[DFT-HSE06] delafossite PdCoO₂ (R3̄m, no. 166): volume = 10 Å³/atom
[DFT-r2SCAN] orthorhombic Cu₃AsS₄ (Pmc2₁, no. 26): volume = 18 Å³/atom [experiment: Cu3AsS4 (Pmn21): volume 18.46 Å³/atom (diffraction)]
[rigid-ion Morse (force field)] kyanite (Al2SiO5) (P-1), +3% uniaxial strain along [010]: volume = 9 Å³/atom [experiment: unstrained Al2SiO5 (P-1): volume 9.14 Å³/atom (diffraction)]
[PET-MAD-S 1.6 (machine-learned potential)] tetragonal indium monobismuthide (P4/nmm, no. 129), +0.8% biaxial strain parallel to (110) (remark: doubtful: it relaxed to a cell whose proportions differ from the given one's by over 8%): volume = 32 Å³/atom [experiment: unstrained InBi (P4/nmm): volume 29.88 Å³/atom (diffraction)]
[DFT-r2SCAN] rhombohedral lanthanum lutetium antimonide (La₅Lu₃Sb₈) (R3̄m, no. 166): volume = 33 Å³/atom
[revTPSS] cubic PtSTe (F4̄3m, no. 216): volume = 25 Å³/atom
[DFT-PBEsol] Mg2Cd3ZnO6 (P2/m): volume = 12 Å³/atom
[MACE-MPA-0 (machine-learned potential)] orthorhombic cadmium mercury sulfide (Cd₂HgS₃) (Imm2, no. 44): volume = 27 Å³/atom
[r²SCAN-L] BaZn2As2 (P-3m1), -1% biaxial strain in the (0001) plane: volume = 24 Å³/atom [experiment: unstrained BaZn2As2 (Pnma): volume 23.19 Å³/atom (diffraction)]
[PET-OMat-S (machine-learned potential)] trigonal InGa₅P₃Sb₃ (P3m1, no. 156): volume = 26 Å³/atom
[rigid-ion Morse (force field)] Ca2Al2O5 (Ima2), at 8 GPa: volume = 11 Å³/atom
[CHGNet 0.3.0 (machine-learned potential)] monoclinic intermetallic Pd₂AlSn (P2₁/c, no. 14): volume = 18 Å³/atom